Calculated properties

- rock salt cesium fluoride (space group #225): WC theoretical direct gap E_g,dir 5.703 eV
- hexagonal Ti2AlN (space group #194), pressurized to 15 GPa: DFT (r2SCAN) phonon contribution to the basal-plane electrical resistivity at 300 K 12.66 micro-ohm cm, c-axis electron-phonon resistivity at 300 K 19.55 micro-ohm cm, EPC constant λ 0.261, electron mean free path at 300 K 9.914 nm [observed: Ti2AlN (MAX phase, P63/mmc) at ambient pressure: resistivity 25 μΩ cm (300 K, residual resistivity ratio 8.5); Ti2AlN (P63/mmc) at ambient pressure: resistivity 39 μΩ cm (295 K)]
- cristobalite-type BPO4 (space group I-4), at 4 GPa: rVV10 theoretical direct gap E_g,dir 7.664 eV
- LiAlSi (space group F-43m): DFT (r2SCAN) theoretical energy gap 0.30 eV